Calculated properties

With optB88-vdW, we obtain for rhombohedral CuSn₂Sb [R3m] (in the unit cell of AuSn₂Sb) a calculated E_g of 0.0 eV.

Calculations on AlBN2 [P-4m2] with PET-MAD-S 1.6 (machine-learned potential) yield an isotropic average of the lattice thermal conductivity tensor at room temperature of 108.2 W/mK, a κ_L (⊥ c, 300 K) of 119.3 W/mK, a lattice thermal conductivity in the c direction at room temperature of 86.01 W/mK and an isotropic average of the lattice thermal conductivity tensor at room temperature in the absence of isotopic disorder of 110.8 W/mK.

With r²SCAN, we obtain for NaAgHgGeSSe3 [P1] (-2% biaxial strain in the (010) plane) a cell volume per atom of 26 A^3/atom.

Calculations on hexagonal ZrNi₂Zn₃ [P6/mmm] with HSE03 (remark: without LO-TO splitting) yield a highest Γ-point phonon frequency of 334 cm⁻¹.

With B1WC, we obtain for Ca3SnS4 [P4/mmm] (at 6 GPa) a calculated E_g of 0.6 eV.

With SOGGA, we obtain for cubic RuCo₂Ga [Fm3̄m] (remark: without LO-TO splitting) a highest Γ-point phonon frequency of 242 cm⁻¹.

Calculations on monoclinic Sr₄Te₂BrCl₃ [Cm] with PET-MAD-S 1.6 (machine-learned potential) yield a formation energy per atom of -2.5 eV per atom.

Calculations on Ag3TaSSe3 [R3m] (-2.25% biaxial strain in the (0001) plane, other dimensions held) with DD-RSH-CAM yield a calculated E_g of 3.1 eV.

With TASK, we obtain for tetragonal GaAsS₄ [I4̄] a calculated E_g of 2.6 eV.

With PBEsol, we obtain for tetragonal BaPb₂SnTe₄ [P4/mmm] (remark: doubtful) an average ε_∞ of 22.86 and an orientationally averaged refractive index in the long-wavelength limit of 4.781.

Calculations on monoclinic SrCu₃SO₃ [Pm] with MACE-MPA-0 (machine-learned potential) yield a formation energy per atom of -1.0 eV per atom.

Calculations on Sc3Co2Ga [P4/mmm] with PBEsol+SOC yield a mean density of states in a window of roughly ±0.2 eV centred on E_F of 0.517 states/eV per atom, a highest spin magnetic moment among all atomic sites of 0.512 Bohr magnetons and a max. abs. orbital moment on a single atom of 0.027 Bohr magnetons.

With QSGW, we obtain for trigonal tellurium (Te) [P3₁21] (uniaxial strain ε = +0.5% along [0001]) a calculated E_g of 1.1 eV. Experimentally, unstrained Te (P3221) has a band gap of 0.33 eV.

With HSE06, we obtain for monoclinic BaZnH₂O₂At₂ [Cm] an average Zn-site bond length (3 nearest neighbors) of 2.191 Å.

With PBEsol, we obtain for rhombohedral vanadium diboride (VB₂) [R3̄m] (uniaxial strain ε = -1.6% along [0001]) (remark: without LO-TO splitting) a highest Γ-point phonon frequency of 1000 cm⁻¹.

With PET-OMat-S (machine-learned potential), we obtain for MgSnBi2 [I-42d] (remark: without LO-TO splitting) a highest Γ-point phonon frequency of 221 cm⁻¹.